trigonal InGa2PAs2 [No. 156]; optB88-vdW; volume 24.6 Å3/atom
orthorhombic PbBr2 [No. 64], biaxial ε_∥ = +1%, (001) plane; DFT (LDA); volume 33.3 Å3/atom; vs experimental value: unstrained PbBr2 (Pnma): volume 30.34 Å³/atom (diffraction)
rock-salt NbN; SCAN; volume 10.9 Å3/atom; vs experimental value: volume 10.47 Å³/atom (diffraction)
tetragonal TbCoGa5 [No. 123], biaxial ε_∥ = +2.4%, (100) plane; PET-OMat-S (machine-learned potential); volume 18.1 Å3/atom